| Crystal | Symmetry | Case | expt. | Theory | Remark | Result |
|---|---|---|---|---|---|---|
| Co3NiCu4 | C2 | - | - | PBEsol | - | volume 11 Å³ per atom |
| AgCuAl2 | P-6m2 | - | - | LDA | - | lowest optical phonon at the zone centre (negative if imaginary) 76.62 cm⁻¹ |
| Ga6N5P | Cm | - | - | PBEsol | - | volume 13 Å³ per atom |
| β-cristobalite silica | I-42d | +0.5% isotropic strain within the (001) plane | unstrained SiO2 (P3221): volume = 12.54 Å³/atom (diffraction) | non-SCC DFTB (tight binding) | - | volume 14 Å³ per atom |
| TaReSSe3 | P3m1 | - | - | PBEsol | - | magnetic moment 0.0 μB per atom |
| Al5InWO12 | P1 | +0.5% isotropic strain within the (001) plane | - | PBEsol | - | calculated band gap 2.8 eV |
| ScAlN2 | P3m1 | +1.5% uniaxial strain along [0001] | - | r²SCAN | - | volume 12 Å³ per atom |
| TiPtSe2Te2 | Pm | - | - | PBE+D3(BJ) | - | volume 23 Å³ per atom |
| BSc2N3 | P3m1 | - | - | PBEsol | - | hole mass (harmonic mean over directions) 2.248 m_e |
| AlBP2 | P-6m2 | - | - | PBE+D3 | - | volume 21 Å³ per atom |
| zinc selenide | P4/nmm | -3% isotropic strain within the (001) plane | - | r2SCAN+D3(BJ) | - | lowest optical phonon at the zone centre (negative if imaginary) 90.79 cm⁻¹ |
| MnCoPt3Ni3 | P-4m2 | - | - | WC | - | density of states within about 0.2 eV of the Fermi level 1.069 states/eV per atom; spin polarisation near the Fermi level -55.24 %; largest spin moment on one atom 3.653 μB |
| Rb2Sn2Cl3I3 | Pmmm | under 2 GPa pressure | - | PBE | - | volume 39 Å³ per atom |
| Sn2GeSi | Pmm2 | -1.5% [100] uniaxial strain | - | PBE | doubtful | density of states within about 0.2 eV of the Fermi level 0.078 states/eV per atom |
| Bi2Sb2S3Se3 | R3m | under 3 GPa pressure | - | PET-OMat-S+D3(BJ) (machine-learned potential) | - | volume 24 Å³ per atom |
| MgZnO2 | P-4m2 | +1% isotropic strain within the (001) plane | MgZnO2 (alloy, P63mc): band gap = 4.5 eV (film) | HSE06@PBE | - | calculated band gap 3.6 eV |
| Ge3Si3N8 | R3 | - | - | PET-OMat-S+D3(BJ) (machine-learned potential) | - | elastic constant C44 107.0 GPa; Poisson's ratio (Hill average) 0.270; Vickers hardness (empirical estimate) 18.32 GPa; longitudinal speed of sound in a polycrystal 9.069 km/s; transverse speed of sound in a polycrystal 5.088 km/s; elastic Debye temperature 770.3 K |
| SnPbSeTe | - | ultrathin sheet | - | PBE | doubtful | electron affinity 3.6 eV |
| Mo2SSe3 | P-3m1 | - | - | PBE+D3(BJ) | - | hole mass (harmonic mean over directions) 0.935 m_e |
| aluminum antimonide | Cmcm | - | AlSb (phase not stated): band gap = 1.6 eV (indirect, approximate absorption edge, optical absorption) | HSE03 | - | calculated band gap 0.0 eV |
| Pt2GeSi | Pmc21 | - | - | PBEsol | - | formation energy -0.6 eV per atom |
| CsGeClI2 | Pmmm | - | - | PBE | - | hole mass (harmonic mean over directions) 0.407 m_e; shear modulus (Hill average) 9.17 GPa; Young's modulus (Hill average) 23.50 GPa; Poisson's ratio (Hill average) 0.281; longitudinal speed of sound in a polycrystal 2.681 km/s |
| InGa4AlN6 | P3m1 | - | - | PET-MAD-S 1.6 (machine-learned potential) | - | shear modulus (Hill average) 97.59 GPa; Young's modulus (Hill average) 248.4 GPa; elastic constant C11 323.6 GPa; elastic constant C12 122.3 GPa; elastic constant C13 94.31 GPa; elastic constant C33 372.9 GPa |
| ZnCr2O2Se2 | Cm | alternating spin-up and spin-down (010) planes | - | PBEsol+U | doubtful: it includes the strain energy of another functional's geometry | energy relative to the ferromagnetic start 68.75 meV per Cr atom |
| SnGeSb4Te8 | Cm | - | - | PET-OMAD-S (machine-learned potential) | - | lowest optical phonon at the zone centre (negative if imaginary) -53.44 cm⁻¹ |
| SnGeSi6 | P-42m | under 6 GPa pressure | - | PW91 | - | calculated band gap 0.0 eV |
| LiLaAg2 | P4/mmm | +0.8% [110] uniaxial strain | - | PBEsol | - | volume 22 Å³ per atom |
| CuAu-type PtNi | - | under 16 GPa pressure | - | PBEsol | - | change in volume -5.223 % |
| Ca2Pd2Ge | Fdd2 | +1% isotropic strain within the (100) plane | - | PBEsol | - | density of states within about 0.2 eV of the Fermi level 0.347 states/eV per atom; energy relative to the unstrained cell 1.079 meV/atom; mean in-plane stress, positive in tension 0.869 GPa |
| Ga4SeS3 | Pm | - | - | PBEsol | - | bulk modulus 27 GPa |
| SrTiO3 | Pm-3m | on the lattice of SrZrO3 | - | PET-MAD-S 1.6 (machine-learned potential) | - | lowest optical phonon at the zone centre (negative if imaginary) -364.6 cm⁻¹ |
| copper monotelluride | - | ultrathin sheet | - | PBEsol | - | lattice constant a 3.167 Å; lattice constant b 3.950 Å; mean distance to the nearest neighbour 2.574 Å; height between the outermost atoms 3.837 Å |